Calculated properties

Compound; Symmetry; Case; Theory; Result; lab value
antiperovskite Sr3SbN; -; -; HSE06; computed minimum direct energy gap 0.95 eV; band gap = 1.15 eV (powder, diffuse reflectance)
lanthanum gallium garnet (La3Ga5O12); Pm; -; HSE06; magnetization M 0.00 μ_B/atom; -
wurtzite-stannite copper cadmium germanium sulfide; Pmn21; -; r²SCAN; "aa component of the lattice thermal conductivity tensor at 300 K (BTE with r2SCAN force constants) 4.86 W/(m K); lattice thermal conductivity along the b axis at 300 K (BTE, r2SCAN) 3.77 W/(m K); phonon thermal conductivity along the c axis at 300 K from r2SCAN Boltzmann transport calculations 4.74 W/(m K); phonon MFP at 50% of cumulative κL at 300 K from the Boltzmann transport equation with r2SCAN 146.7 nm; lattice contribution to the thermal conductivity at 300 K (directional average, single isotope per element, r2SCAN + BTE) 4.52 W/(m K); four-phonon contribution to the total scattering rate of heat-carrying phonons at 300 K (BTE, r2SCAN) 15.6 %"; -
K2Hf3O6(O2); P21/m; -; r2SCAN0; "optical permittivity ε_opt 3.05; min ω_opt(Γ) 69 1/cm; frequency of the highest optical mode at the Γ point (LO–TO splitting included) 987 1/cm"; -
Al2SnTe; I-42d; carriers: holes; full matrix elements in PBEsol, on HSE06's bands; full-matrix-element hole mobility 220 cm²/(V s); -
LiBa3Ca4; R-3m; -; r²SCAN; "density 2.47 g/cc; E_coh 1.91 eV per atom; D(EF) 1.32 per eV per atom"; -
TiIr2Zn; Fm-3m; -; r²SCAN; formation energy -0.80 eV per atom; -
LuMoC2; P63/mmc; -; GGA-PBEsol; formation energy -0.36 eV per atom; -
Cu3TeSe2; Imm2; -; GGA-PBEsol; bulk modulus 72 GPa; -
Si4TeS2; Pmn21; -; HSE06; computed band gap Eg 0.79 eV; -
CsPbAs; P63mc; -; r2SCAN+rVV10; formation energy -0.48 eV per atom; -
NH4Ga3F9; P63mc; -; r²SCAN; "density 3.69 g/cc; formation energy ΔEcp relative to the most competing phases 99 meV per atom; E_coh 3.87 eV per atom; D(EF) 0.05 per eV per atom"; -